Calculated properties

ordered Hf0.25Zr0.75O2 (Pm-3m, no. 221) by SevenNet-l3i5 (machine-learned potential) → cell volume per atom 11.3 Å³ per atom
ordered ZnS0.5Se0.5 (P-4m2, no. 115), +2.4% uniaxial deformation along [001] by GGA-PBE → energy difference ΔE with respect to the unstrained lattice 1.916 meV atom⁻¹, uniaxial normal stress (compression negative) 1.270 GPa
CuAl2B6 (R-3m, no. 166) by MACE-MPA-0 (machine-learned potential) → lowest zone-centre optic mode frequency (negative when imaginary) 57.04 cm^-1
manganese silicide (P63/mmc, no. 194), initial structure: wurtzite by SevenNet-l3i5 (machine-learned potential) → cell volume per atom 16.5 Å³ per atom; vs expt.: MnSi (P213): volume = 11.82 Å³/atom (diffraction)
TiYTa2O8 (C2) by HSE03 → calculated band gap Eg 2.40 eV
SnGeSeTe (Pm), at 1 GPa by DFT-LDA → cell volume per atom 25.7 Å³ per atom
monoclinic GaAlO3 by SevenNet-0+D3(BJ) (machine-learned potential) → cell volume per atom 10.0 Å³ per atom
TiZr2S6, two-dimensional crystal by GGA-PBE → calculated band gap Eg 0.62 eV